Calculated properties

When ErCrC₄ [Pbam, No. 55] is calculated with GGA-PBE (remark: 4f levels left out), the calculated Eg sampled on the k-grid (possibly larger than the full-zone gap, set to 0 when less than 0.1 eV) is 0.00 eV.

When NbPBr [P3m1] (on the lattice of NbAsBr) is calculated with PBE+D3(BJ), the electronic density of states near the Fermi level (within about 0.2 eV) is 1.005 states/eV per atom and the average Fermi velocity is 2.521 10⁵ m/s.

When a nanosheet of SnBiSbTe₄ is calculated with r2SCAN meta-GGA, the ionization potential is 5.0 eV.

When TaNbC₂ [R3̄m, No. 166] is calculated with GGA-PBEsol, the unit-cell parameter a is 3.142 angstrom, the c lattice constant is 15.40 angstrom, the calculated density is 11.27 g/cm3 and the mean nearest-neighbour distance is 2.218 angstrom.

We ran PET-OMat-S (machine-learned potential) on Hf₆ReGa₂ [P6̄2m, No. 189] and found that its average volume per atom is 20 Å³ per atom.

We ran GGA-PBEsol on Ba₃FeN₃ [P6₃/m, No. 176] (-3% biaxial strain in the (0001) plane) and found that its total magnetic moment per atom is 0.0 μ_B/atom.

We ran GGA-PBE on CaNi3Si7 [R-3c] and found that its ΔEf is -0.3 eV per atom.

We ran PBE0@PBE on W₄Se₇Te [P3m1, No. 156] (-1.5% biaxial strain in the (0001) plane) and found that its calculated minimum vertical band gap is 2.400 eV.

When Ga3AlSb4 [Amm2] (-2% uniaxial strain along [010]) is calculated with GGA-PBE, the energy difference ΔE with respect to the unstrained lattice is 2.698 meV atom⁻¹ and the σ (uniaxial, tension positive) is -1.496 GPa.

We ran GGA-PBEsol on W₂Mo₃N₅ [P6̄m2, No. 187] (+1.6% biaxial strain in the (0001) plane, other dimensions held) and found that its average in-plane stress (σxx + σyy)/2 (tensile > 0) is 12.53 GPa.

We ran DFT-LDA on WS₂ (tungsten disulfide) [P6₃/mmc, No. 194] and found that its average volume per atom is 17 Å³ per atom. Measurements on WS2 (P63/mmc) find a volume of 17.68 Å³/atom (diffraction).

We ran GGA-PBEsol on In₂GaAlO₆ [R3, No. 146] (-1% uniaxial strain along [0001]) and found that its average volume per atom is 11 Å³ per atom.

When Ta4Ge3C [P-43m] is calculated with PET-OMAD-S (machine-learned potential), the lowest q = 0 optical phonon frequency ν_opt (minus sign if imaginary) is -57.31 cm⁻¹.

We ran DFT-LDA on OsFe3B8 [Amm2] (on the lattice of OsRu3B8) and found that its mean nearest-neighbour distance is 1.919 angstrom and its average distance from the Fe site to its 8 nearest neighbors is 2.156 angstrom.

We ran DFT-LDA on Zn₄GeSiO₈ [I4̄, No. 82] and found that its electron effective mass is 0.30 m_0.

When Ti₂SiTe₆ [C2/m, No. 12] (-2% biaxial strain in the (001) plane) is calculated with PBE+D3(BJ), the unit-cell parameter a is 19.74 angstrom, the lattice parameter b is 3.556 angstrom, the c lattice constant is 6.414 angstrom, the calculated density is 6.566 g/cm3, the mean nearest-neighbour distance is 2.705 angstrom and the shortest Ti nearest-neighbour distance is 2.719 angstrom.